Computed values

crystal  symmetry  system  functional  remark  result  measured
MoSeTe  P-6m2  -1% biaxial strain parallel to (0001)  PBE0@PBE  -  calculated direct gap Eg,dir 2.032 eV  -
Ta2O5 (ditantalum pentoxide)  Pmmn  -1.5% uniaxial deformation along [001]  GGA-PBEsol  -  hole effective mass (harmonic mean over directions) 2.041 m0; E_strain 7.037 meV/atom; applied uniaxial stress (σ > 0 for tension) -10.82 GPa  -
Sn2Pb3Si3  P3m1  -  MACE-MPA-0 (machine-learned potential)  -  c44 12.45 GPa  -
FeSbTe4  P2/m  -  rev-vdW-DF2  -  N(E) within ~0.2 eV of EF 0.578 states/eV per atom  -
GaAl2P3  Cmc21  Cmc21 configuration, 44% heteroatomic pairs  PBE+D3(BJ)  doubtful: it includes the strain energy of another functional's geometry  ΔHf -0.51 eV/atom  -
Ca2ZrSnO6  Fm-3m  -  rSCAN  -  ΔHf -2.94 eV/atom  -
GeS  R3m  +0.75% biaxial strain in the (0001) plane  DFT-LDA  -  V/N 19.0 Å³ per atom  unstrained GeS (Pnma): volume 20.48 Å³/atom (diffraction)
TiPt3Se4Te4  P3m1  -  rVV10  -  N(E) within ~0.4 eV of EF 0.353 states/eV per atom  -
SiGe  P21/m  +1% biaxial strain in the (001) plane  GFN1-xTB (tight binding)  -  calculated VBM–CBM gap 0.27 eV  Si0.5Ge0.5 (alloy, amorphous): optical gap 1.43 eV (film, hydrogenated a-Si,Ge:H, about 50 at.% Ge, magnetron sputtered, Tauc plot)
Gd2Au2GaAs  P-6m2  -  GGA-PBEsol  doubtful  spin polarization around the Fermi energy 16.43 %  -
W4CS  I-4m2  -  GGA-PBE  -  N(E) within ~0.2 eV of EF 0.611 states/eV per atom  -
BaCuNiSb2  I-4m2  -  GGA-PBE  -  ΔHf -0.47 eV/atom  -